Computed values

At the MACE-MPA-0 (machine-learned potential) level, calcium stannate (space group No. 127) shows a volume of 13.0 Å^3/atom. When CaSnO3 (Pm-3m) is measured, the volume is 10.97 Å³/atom (diffraction).

According to DFT-PBEsol, Ti2AuAg (space group No. 51) has a density of states N(E) averaged over approximately E_F ± 0.2 eV of 0.549 states/eV per atom.

According to r2SCAN-L, LiHfPd2 (space group No. 225) has a density of states N(E) averaged over approximately E_F ± 0.2 eV of 0.603 states/eV per atom and a mean Fermi speed of 5.880 10⁵ m/s.

According to DFT-PBEsol, Ca2MoO4 (space group No. 139) has a volume of 12.7 Å^3/atom.

According to DFT (LDA), PdAg (space group Fd-3m) has a density of states N(E) averaged over approximately E_F ± 0.2 eV of 0.583 states/eV per atom.

According to rev-vdW-DF2, WMo2Se4Te2 (space group No. 156) has a lattice constant a of 3.375 Å, a lattice parameter c of 20.73 Å, a density ρ of 7.689 g cm⁻³ and a mean nearest-neighbour (NN) spacing of 2.607 Å.

At the HSE06@PBE level, a two-dimensional structure of In3GaTe4 (+0.75% uniaxial strain along the shortest lattice vector) shows a computed band gap of 1.86 eV.

According to mBJ, AgAl2S3I (space group Cm) (remark: doubtful) has a hole effective mass (harmonic mean over directions) of 1.240 m_0.

According to DFT (r2SCAN), NbMoF6 (space group No. 148) (in the VMoF6 lattice) has a density of states N(E) averaged over approximately E_F ± 0.2 eV of 0.903 states/eV per atom, a spin polarisation in the vicinity of the Fermi level of -100 % and a maximum site-projected spin moment of 2.426 Bohr magnetons.

According to MS-PBEl, TiNbRu2Co2 (space group Imm2) (+2.25% biaxial strain in the (010) plane) has a density of states N(E) averaged over approximately E_F ± 0.2 eV of 1.210 states/eV per atom.

According to DFT (LDA), MnB (space group Cmcm) has a density of states N(E) averaged over approximately E_F ± 0.2 eV of 0.843 states/eV per atom, a mean Fermi speed of 2.237 10⁵ m/s, a spin polarisation in the vicinity of the Fermi level of 29.94 % and a maximum site-projected spin moment of 1.484 Bohr magnetons.

According to PET-OMat-S (machine-learned potential), V3PbC (space group No. 63) (at a pressure of 16 GPa) has a volume of 13.1 Å^3/atom.

At the AM05 level, La2Rh4FeAs3 (space group No. 115) shows a density of states N(E) averaged over approximately E_F ± 0.2 eV of 0.616 states/eV per atom, a spin polarisation in the vicinity of the Fermi level of -11.72 % and a maximum site-projected spin moment of 2.741 Bohr magnetons.

At the DFT (LDA) level, Ag3CrH6 (space group No. 12) shows a maximum site-projected spin moment of 2.564 Bohr magnetons.

At the DFT (r2SCAN) level, MoRh6Sn (space group No. 123) shows a lattice constant a of 3.874 Å, a lattice parameter c of 7.788 Å, a density ρ of 11.82 g cm⁻³, a mean nearest-neighbour (NN) spacing of 2.691 Å, a distance from molybdenum to the closest atom in its first coordination shell of 2.675 Å and a longest Mo–neighbour distance in the first coordination sphere of 2.739 Å.

At the PET-OMat-S+D3(BJ) (machine-learned potential) level, Cs4Ca4AsPSb2 (space group C2) shows a ΔE relative to the I4mm configuration of -3.929 meV atom⁻¹.

At the r2SCAN+D3(BJ) level, γ-selenium dioxide (space group No. 26) shows a m_e* of 0.88 m_0.

At the PET-OMAD-S (machine-learned potential) level, BaMg2AgSi (space group No. 107) shows a bulk modulus B_0 of 43 GPa.

According to PET-OMAD-S (machine-learned potential), Pb4MgSe4Te (space group No. 160) has an E_form of -0.60 eV/atom.

At the PET-OMAD-S+D3(BJ) (machine-learned potential) level, carbon tetrabromide phase II (remark: without LO-TO splitting) shows an ω_max(Γ) of 652 1/cm.

According to DFT (LDA), HfNb4 (space group No. 12) has a computed band gap of 0.00 eV.

According to rev-vdW-DF2, Sb3AsS6 (space group No. 11) has an E_form of -0.30 eV/atom.

At the TASK level, GdWO4 (space group Cmmm) shows a computed band gap of 0.61 eV.

At the MACE-MPA-0 (machine-learned potential) level, TiSn3S8 (space group No. 166) shows an isotropic shear modulus μ (Hill approximation) of 26.60 GPa, an E_VRH of 67.39 GPa, a single-crystal elastic constant C11 of 91.14 GPa, a single-crystal elastic constant C12 of 30.48 GPa, a single-crystal elastic constant C13 of 25.71 GPa and a single-crystal elastic constant C33 of 88.05 GPa.